At the HSE06@PBE level, SnHfN2 (tin hafnium nitride) [Ima2] shows a calculated band gap of 2.15 eV. At the HSE06@PBE level, CsRb3Se6 [Cm] (-3% biaxial strain in the (001) plane) shows a calculated band gap of 1.23 eV. According to DFT (LDA), IrOTe [P3m1] has a calculated band gap of 0.00 eV. At the vdW-DF-cx level, MgZn2O3 (magnesium zinc oxide) [P3m1] shows a calculated band gap of 1.39 eV. In experiments on MgZn2O3 (alloy, P63mc), the band gap is 3.99 eV (film, optical transmission).